DFT results

ZrO2 (P4_2/nmc, tetragonal), +3% uniaxial strain along [110] | PBEsol | energy relative to the unstrained cell 12.48 meV/atom | uniaxial stress, positive in tension 12.28 GPa
Sn2GeSi (P-4m2, tetragonal) | MACE-MPA-0 (machine-learned potential) | elastic constant C44 29.56 GPa | Poisson's ratio (Hill average) 0.332 | Vickers hardness (empirical estimate) 3.561 GPa | longitudinal speed of sound in a polycrystal 4.309 km/s | transverse speed of sound in a polycrystal 2.163 km/s | elastic Debye temperature 238.3 K
WHfSTe3 (P3m1, trigonal) | rev-vdW-DF2 | energy of formation -0.57 eV per atom
HfTaGe2 (P4/mmm, tetragonal) | rev-vdW-DF2 | bulk modulus 132 GPa
Rb3Au3Sb2 (R-3m, rhombohedral), -0.75% uniaxial strain along [0001] | PBE | volume 35.2 Å³ per atom [measured: unstrained Rb3Au3Sb2 (R-3m): volume = 32.49 Å³/atom (diffraction)]
L12 Pt3Fe (Pm-3m) | PW91 | volume 15.0 Å³ per atom [measured: volume = 14.42 Å³/atom (diffraction)]
Ca2NH (P-3m1) | GLLB-SC | theoretical smallest direct gap 4.121 eV
MgZn5O6 (R3, rhombohedral) | PBEsol | volume 11.8 Å³ per atom
fluorite-type CoSi2 (Fm-3m), -0.75% biaxial strain in the (111) plane | GFN1-xTB (tight binding) | volume 13.6 Å³ per atom [measured: unstrained CoSi2 (Fm-3m): volume = 12.87 Å³/atom (diffraction)]
Sb2S3 (C2/m) | r²SCAN+D3(BJ) (remark: without LO-TO splitting) | top optical phonon 342 cm⁻¹
Pb3Ge2Sn (P3m1, trigonal) | WC | density of states within about 0.2 eV of the Fermi level 0.204 states/eV per atom
Li6TiMn2F18 (P-3m1, trigonal) | PBE+U | lattice constant a 8.699 Å | lattice constant c 4.475 Å
Ni4SiGe3 (Pm, monoclinic), -0.75% biaxial strain in the (010) plane | PBEsol | longest distance from Si to its first shell of neighbours 2.421 Å | strain normal to the (010) plane 0.986 %
TiBiFe2O6 (R3, rhombohedral) | PBEsol | volume 11.3 Å³ per atom
TaNbSe5 (I4mm, tetragonal) | SevenNet-0 (machine-learned potential) | energy of formation -0.35 eV per atom
W7Cr (C2/m, monoclinic) | RPBE | volume 15.7 Å³ per atom
In2PSb (R3m, rhombohedral) | PBE | volume 31.3 Å³ per atom
Al6N5P (P3m1, trigonal), +2% biaxial strain in the (0001) plane | PET-MAD-S 1.6 (machine-learned potential) | energy relative to the unstrained cell 8.916 meV/atom | mean in-plane stress, positive in tension 5.953 GPa
In2SbBi (P4mm, tetragonal), +2.4% biaxial strain in the (110) plane | revPBE+D3(BJ) (remark: doubtful) | density of states within about 0.2 eV of the Fermi level 0.313 states/eV per atom
MnFeNi6 (P4/mmm, tetragonal), -1.2% biaxial strain in the (001) plane | MEAM (force field) | energy relative to the unstrained cell 2.593 meV/atom | mean in-plane stress, positive in tension -3.131 GPa
BaSrMn2O6 (P6_3/mmc, hexagonal), +3% biaxial strain in the (0001) plane | PBEsol (remark: not the ground state; doubtful) | energy relative to the unstrained cell 17.34 meV/atom
Hf4TiN5 (I4/mmm), +0.5% biaxial strain in the (001) plane | r2SCAN | strain normal to the (001) plane -0.258 %
Zr5Al2C3 (R-3m, rhombohedral), +3% uniaxial strain along [11-20], other dimensions held | r2SCAN | theoretical band gap 0.00 eV
ScBiAlInO6 (R3, rhombohedral) | SevenNet-0 (machine-learned potential) | bulk modulus 118 GPa
MoSeTe (Pm, monoclinic), +1.5% uniaxial strain along [001], other dimensions held | rev-vdW-DF2 | mean distance to the nearest neighbour 2.607 Å | shortest distance from Se to its first shell of neighbours 2.538 Å | longest distance from Se to its first shell of neighbours 2.563 Å
BeZnSe2 (P3m1, trigonal), +1.5% shear strain between [0001] and [11-20] | HSE06@PBE | theoretical smallest direct gap 3.126 eV
Zr2CrB2 (P4/mbm), no spin | PBE | lattice constant a 6.201 Å | lattice constant c 3.403 Å | density 6.498 g/cm³ | mean distance to the nearest neighbour 2.240 Å
ReNbS2Te2, 2D form | PBEsol | lattice constant a 3.336 Å | lattice constant b 5.775 Å | mean distance to the nearest neighbour 2.500 Å | height between the outermost atoms 3.449 Å | shortest distance from S to its first shell of neighbours 2.397 Å | longest distance from S to its first shell of neighbours 2.457 Å
Sr3Ru2SnO9 (P4/mmm), +2% biaxial strain in the (110) plane, other dimensions held | PBE | spin polarisation near the Fermi level -19.37 % | largest spin moment on one atom 1.482 μB | mean in-plane stress, positive in tension 6.477 GPa
Zn2SnGeO6 (R3, rhombohedral), +2% uniaxial strain along [0001] | LDA | volume 10.5 Å³ per atom
Pb3CdTe4 (Imma, orthorhombic), -2.4% biaxial strain in the (100) plane, other dimensions held | B3LYP | theoretical band gap 0.79 eV
HfZr2CN2 (P3m1), -3% biaxial strain in the (11-20) plane | PBE+rVV10L | theoretical band gap 0.00 eV